Calculated properties

Q: What does HSE06@PBE give for Ge2As2Te5 (P-3m1)?
A: The calculated smallest direct gap is 0.618 eV.

Task: estimate the SevenNet-l3i5+D3(BJ) (machine-learned potential) result for CuInBr4 (C2/m).
Answer: volume 26.8 Å³/atom

Task: estimate the DFT-PBEsol result for rhombohedral Al3ScO6 (R3).
Answer: volume 9.3 Å³/atom

Task: estimate the DFT-PBEsol result for trigonal AlBP2 (P3m1).
Answer: lowest optical phonon at the zone centre (negative if imaginary) 120.0 cm⁻¹

Task: estimate the DFT-PBEsol result for rhombohedral PbIn4Si (R3m).
Answer: volume 26.6 Å³/atom

Q: What does vdW-DF-C09 give for orthorhombic RuMn (Amm2)?
A: The volume is 12.0 Å³/atom.

Q: What does rSCAN give for tetragonal ordered In0.5Ga0.5N (P-4m2)?
A: The calculated smallest direct gap is 0.676 eV.
Experimentally, In0.5Ga0.5N (alloy, wurtzite, P63mc) has a band gap of 1.75 eV (film, 295 K, optical absorption).

Q: What does DFT-PBE give for an ultrathin sheet of MoNbTe4 (ε_biax = -0.5% in plane)?
A: The density of states within about 0.2 eV of the Fermi level is 0.333 states/eV per atom, the energy relative to the unstrained cell is 0.625 meV/atom and the mean in-plane stress, positive in tension is -0.531 N/m.

Q: What does TPSS give for rock-salt YSb (Fm-3m) (on the lattice of YBi)?
A: The density of states within about 0.2 eV of the Fermi level is 0.137 states/eV per atom.

Q: What does DFT-PBEsol give for trigonal ordered Mg0.5Zn0.5S0.25Se0.75 (P3m1) (biaxial ε_∥ = -0.5%, (0001) plane)?
A: The calculated band gap is 1.78 eV.

Q: What does PBE0@PBE give for Sr2LaRuO6 (R-3) (-3% biaxial strain in the (11-20) plane)?
A: The net moment is 0.30 μB/atom.

Task: estimate the PBE+U result for monoclinic VLaSr3O6 (C2/c).
Answer: volume 15.4 Å³/atom

Task: estimate the DFT-PBEsol result for HgZnSSe (P3m1).
Answer: lowest optical phonon at the zone centre (negative if imaginary) 30.12 cm⁻¹

Task: estimate the SCAN result for rhombohedral ordered In0.5Ga0.5Sb0.5As0.5 (R3m) (remark: doubtful: it includes the strain energy of another functional's geometry).
Answer: energy of formation -0.17 eV/atom

Q: What does SevenNet-l3i5 (machine-learned potential) give for hexagonal Cd5Cu5Sr2 (P-6m2)?
A: The shear modulus (Hill average) is 16.67 GPa, the Young's modulus (Hill average) is 45.36 GPa, the elastic constant C11 is 67.35 GPa, the elastic constant C12 is 37.71 GPa, the elastic constant C13 is 48.74 GPa and the elastic constant C33 is 97.28 GPa.

Q: What does DFT-r2SCAN give for cubic diamond (C)?
A: The bulk modulus is 450 GPa.
Experimentally, it has a bulk modulus of 442 GPa (diamond, ultrasonic measurement).

Q: What does TPSS give for In3AlN4 (Cm) (+1.5% biaxial strain in the (001) plane, other dimensions held)?
A: The energy relative to the unstrained cell is 5.581 meV/atom and the mean in-plane stress, positive in tension is 4.534 GPa.

Q: What does DFT-r2SCAN give for an ultrathin sheet of ordered Hf0.75Zr0.25Se2 (ε = +6% along the shortest lattice translation, zero transverse strain)?
A: The electron affinity is 4.98 eV.

Task: estimate the DFT (LDA) result for MoSeTe (P-6m2) (remark: without LO-TO splitting).
Answer: top optical phonon 336 cm-1

Q: What does PBE+D3(BJ) give for low cristobalite (SiO2)?
A: The calculated band gap is 5.62 eV.
Experimentally, SiO2 (amorphous, fused silica) has a band gap of 9.0 eV (298 K).

Task: estimate the rev-vdW-DF2 result for rhombohedral BN.
Answer: volume 8.9 Å³/atom
In experiments on BN (F-43m), the volume is 5.91 Å³/atom (diffraction).

Task: estimate the AM05 result for orthorhombic PdCo5 (Amm2) (biaxial ε_∥ = -1.5%, (001) plane).
Answer: density of states within about 0.4 eV of the Fermi level 0.951 states/eV per atom, spin polarisation near the Fermi level -52.68 % and largest spin moment on one atom 1.685 μB

Task: estimate the r²SCAN+rVV10 result for orthorhombic AlB7N8 (Fmm2) (remark: doubtful).
Answer: mean electron mass 0.85 m_e

Task: estimate the DFT-r2SCAN result for tetragonal TiPbO3.
Answer: calculated band gap 2.12 eV

Q: What does GW (G0W0 from PBE) give for half-Heusler MgLiAs (uniaxial strain ε = +0.75% along [001])?
A: The calculated smallest direct gap is 2.495 eV.

Task: estimate the DFT (LDA) result for trigonal PtSeTe (P3m1).
Answer: elastic constant C33 74.53 GPa and elastic constant C44 41.20 GPa

Task: estimate the DFT-PBE result for monoclinic ordered Sc0.5In0.25Al0.25N (Cm).
Answer: static permittivity 48.0

Task: estimate the DFT (LDA) result for tetragonal Sb2Sr2CaZn2O8 (I4/mmm).
Answer: density of states within about 0.4 eV of the Fermi level 0.130 states/eV per atom

Task: estimate the DFT-PBEsol result for Al2YLuO6 (P3m1).
Answer: density 5.922 g/cm³, mean distance to the nearest neighbour 1.948 Å, lattice constant a 3.278 Å, lattice constant c 12.47 Å and mean distance from the Al site to its 7 nearest neighbours 2.320 Å

Q: What does DFT-PBEsol give for trigonal SnMgN2 (P3m1) (cell parameters taken from MgGeN2)?
A: The lowest optical phonon at the zone centre (negative if imaginary) is 83.56 cm⁻¹.

Task: estimate the DFT-r2SCAN result for rhombohedral Co7Mo3Ti3 (R3m) (+1.5% (11-20) biaxial strain, out-of-plane dimension fixed).
Answer: density of states within about 0.4 eV of the Fermi level 1.327 states/eV per atom, energy relative to the unstrained cell 9.348 meV/atom and mean in-plane stress, positive in tension 7.620 GPa

Task: estimate the DFT-r2SCAN result for tetragonal SnCuAg (I4mm) (under 8 GPa pressure).
Answer: lattice constant a 3.450 Å, lattice constant c 8.316 Å, density 9.732 g/cm³, mean distance to the nearest neighbour 2.719 Å, shortest distance from Sn to its first shell of neighbours 2.693 Å and longest distance from Sn to its first shell of neighbours 2.846 Å